First-principles data

formula  symmetry  theory  calculated VBM–CBM gap [eV]  measured
α-manganic oxide  No. 206  PBEsol+SOC  0.00  Mn2O3 (Ia-3): band gap 1.4 eV (film, optical absorptance)